Within optB86b-vdW, a neutral Ta-on-Mo antisite in TaMoS4 (P-6m2) (24-atom cell) (remark: doubtful) is found to have a density of states within about 0.4 eV of the Fermi level of 0.451 states/eV per atom.

Within AM05, the Vac_O^{0} defect (site 1 of 8) in SiO2 (P1, #1) (24-atom host supercell, Si-rich regime) (remark: doubtful: it includes the strain energy of another functional's geometry) is found to have a defect formation energy of 1.40 eV.

The (11-20) surface of Si2CGe (P3m1) (3.4 Å film) was studied in DFT (PBE), where its ionization energy equals 4.75 eV.

Hg2SO4 (P2/c) was studied in DFT (PBEsol), where its hole mass (harmonic mean over directions) equals 0.495 m_e.

Ga2CO (P3m1, #156) was studied in DFT (PBEsol), where its lattice constant a equals 3.301 Å and its lattice constant c equals 5.224 Å.

TiSi(010) surface (Cmmm, #65) (10.5 Å thin film) was studied in DFT (PBE), where its work function equals 3.65 eV.

Within vdW-DF-cx, Cr3Si (Pm-3n) is found to have a density of states within about 0.4 eV of the Fermi level of 0.695 states/eV per atom.

Within SevenNet-l3i5 (machine-learned potential), CoNiCd2Sb8 (P-1, #2) is found to have an energy of formation of -0.07 eV/atom.

B2 TaW was studied in EAM (force field), where its elastic Debye temperature equals 311.1 K.

Sc3InN4 (C2/m) was studied in DFT (PBEsol), where its shortest distance between two atoms equals 2.195 Å.

Within HSE06@PBE, the (010) surface of β-TaNO (P21/c) (7.6 Å film) is found to have a calculated smallest direct gap of 1.801 eV. Measurements on bulk TaNO (P21/c) find a smallest direct gap of 2.67 eV (powder, optical).

The Vac_P^{0} defect in Al4PAs3 (Pmm2, #25) (simulation box of 32 atoms) was studied in PBE+D3(BJ), where its net spin moment of the cell equals 1 μB and its largest spin moment on one atom equals 0.082 μB.

Within SevenNet-l3i5 (machine-learned potential), Al3InN4 (P-43m, #215) is found to have a bulk modulus of 170 GPa.

Within DFT (r2SCAN), SnS2(001) surface (Fd-3m, #227) (7.9 Å thin film) is found to have a calculated smallest direct gap of 1.357 eV. Experiment gives bulk SnS2 (P-3m1) a smallest direct gap of 2.88 eV (optical measurement).

hcp Ir(0001) surface (P63/mmc, #194) (6.7 Å thin film) was studied in CHGNet 0.3.0 (machine-learned potential), where its surface energy equals 1.74 J/m2.

NaC (Immm, #71) was studied in DFT (PBE), where its bulk modulus equals 29 GPa.

The Vac_C^{0} defect (site 2 of 3) in Ge2Si7C3 (Cm, #8) (36-atom supercell, referenced to the pure elements) was studied in DFT (r2SCAN), where its defect formation energy equals 0.77 eV.

TaNbN2 (Cmc21, #36) was studied in PET-OMat-S (machine-learned potential), where its bulk modulus equals 332 GPa.

The (0001) surface of hexagonal Gd2O3 (P-3m1) (5.8 Å film) was studied in DFT (LDA), where its electron affinity equals 3.35 eV. Experiment gives Gd2O3 (Ia-3) an electron affinity of 2.5 eV.

Mg2CdHg2S2Te3 (Cm) was studied in DFT (LDA), where its volume equals 28.6 Å³/atom.

Zr2Ni2In (P4/mbm) was studied in MACE-MPA-0 (machine-learned potential), where its volume equals 17.5 Å³/atom.

Within HSE06@PBE, the (11-20) surface of Ga2AlAs3 (P3m1) (8.1 Å film) is found to have an electron affinity of 3.76 eV.

The Vac_Al^{0} defect (site 2 of 2) in InAlAs2 (Ima2, #46) (simulation box of 32 atoms) was studied in DFT (PBE), where its mean outward shift of the defect site's first shell of neighbours equals -0.182 Å and its largest shift of a host atom equals 0.457 Å.

A freestanding sheet of Ge5SiP6 (Cm, #8) (1L nanosheet) was studied in PBE0@PBE, where its electron affinity equals 3.32 eV.

Within MACE-MPA-0 (machine-learned potential), Mg2CdZnO4 (Pmm2, #25) (remark: doubtful: the cell and its end members may not have kept one structure) is found to have an energy of mixing from Mg3ZnO4 and Cd3ZnO4 in the Pmmm structure of 49.58 meV/atom.

Within DFT (LDA), NiCu3(010) surface (C2/m, #12) (5.0 Å thin film) (remark: doubtful) is found to have a density of states within about 0.2 eV of the Fermi level of 0.546 states/eV per atom.

Within PBEsol+D3, Al2NP(100) surface (P-4m2, #115) (16.0 Å thin film) is found to have a calculated smallest direct gap of 1.097 eV.

Within PBE+D3(BJ), the As_C defect in Ti2CO2 (I-4m2, #119) (1 out of 5) is found to have a substitution energy of -1.22 eV.

TiTaC2(11-20) surface (R-3m, #166) (4.6 Å thin film) was studied in DFT (PBEsol), where its surface energy equals 3.99 J/m2.

Within DFT (r2SCAN), MgZn3O4 (Pm) is found to have a volume of 11.8 Å³/atom.

KYS2 (R-3m) was studied in PET-MAD-S 1.6 (machine-learned potential), where its volume equals 25.9 Å³/atom. Measurements on it find a volume of 25.54 Å³/atom (293 K, diffraction).

Pb2ZrTiO6 (Pmm2) was studied in DFT (PBE), where its density equals 7.521 g/cm³, its mean distance to the nearest neighbour equals 2.044 Å, its lattice constant a equals 4.035 Å, its lattice constant b equals 7.987 Å and its mean distance from Pb to its 12 nearest neighbours equals 2.963 Å.